Calculated properties

[hybrid DFT (HSE06)] Cd₂Ge₇O₁₆ (P-4b2) (remark: without LO-TO splitting): highest zone-center phonon = 901 cm-1
[r2SCANh] ordered Mg₀.₇₅Zn₀.₂₅Se (P-43m) (remark: without LO-TO splitting): highest zone-center phonon = 312 cm-1
[HSEsol] K₂CuAs (Cmcm) (remark: without LO-TO splitting): highest zone-center phonon = 283 cm-1
[r2SCAN+rVV10] La₃InTe₆ (Pnnm) (remark: without LO-TO splitting): highest zone-center phonon = 207 cm-1
[PBE0] Li2PbHfF8 (I-4) (remark: without LO-TO splitting): highest zone-center phonon = 520 cm-1
[r2SCAN0] sodium hexafluorostannate(IV) (P4₂/mnm) (remark: without LO-TO splitting): highest zone-center phonon = 624 cm-1
[r2SCANh] barium metatantalate (P-31m) (remark: without LO-TO splitting): highest zone-center phonon = 787 cm-1
[r2SCAN+U] β-VTeO₄ (remark: without LO-TO splitting): highest zone-center phonon = 943 cm-1
[r2SCANh] silver(I) nitrate (R3m) (remark: without LO-TO splitting): highest zone-center phonon = 1372 cm-1
[HSEsol] ordered Mg₀.₅Cd₀.₅S (I-42d) (remark: without LO-TO splitting): highest zone-center phonon = 353 cm-1
[PBE0] cesium tetrafluoroarsenite (P2₁) (remark: without LO-TO splitting): highest zone-center phonon = 664 cm-1
[r2SCANh] CsLaO₂ (P6₃/mmc) (remark: without LO-TO splitting): highest zone-center phonon = 440 cm-1
[r2SCAN+U] Fe11O12 (P-1) (remark: without LO-TO splitting): highest zone-center phonon = 542 cm-1
[r2SCANh] catangasite (Ca₃Ga₃TaSi₂O₁₄) (remark: without LO-TO splitting): highest zone-center phonon = 1010 cm-1
[r2SCANh] Ca₅ZnO₆ (C2/m) (remark: without LO-TO splitting): highest zone-center phonon = 506 cm-1
[r2SCAN+rVV10] BeTe (F-43m) (remark: without LO-TO splitting): highest zone-center phonon = 463 cm-1 [experimental value: BeTe (F-43m): highest zone-centre phonon 461 cm⁻¹ (film, Raman scattering)]
[r2SCANh] K₃NbO(AsO₄)₂ (Pnma) (remark: without LO-TO splitting): highest zone-center phonon = 987 cm-1
[DFT (r2SCAN)] Ba₂Hf₇O₁₆ (R-3) (remark: without LO-TO splitting): highest zone-center phonon = 772 cm-1
[hybrid DFT (HSE06)] cadmium orthogermanate (Pnma) (remark: without LO-TO splitting): highest zone-center phonon = 806 cm-1
[HSEsol] Ba₄SbCl₅ (Immm) (remark: without LO-TO splitting): highest zone-center phonon = 181 cm-1
[r2SCANh] HgSn(BO₃)₂ (R-3) (remark: without LO-TO splitting): highest zone-center phonon = 1252 cm-1
[r2SCAN0] K2NiF4-type dicalcium germanate (remark: without LO-TO splitting): highest zone-center phonon = 760 cm-1
[r2SCANh] chalcopyrite lithium gallium ditelluride (I-42d) (remark: without LO-TO splitting): highest zone-center phonon = 311 cm-1 [experimental value: highest zone-centre phonon 340 cm⁻¹ (Raman and infrared spectra)]
[r2SCANh] Rb₂SbB₃O₈ (P2₁/c) (remark: without LO-TO splitting): highest zone-center phonon = 1401 cm-1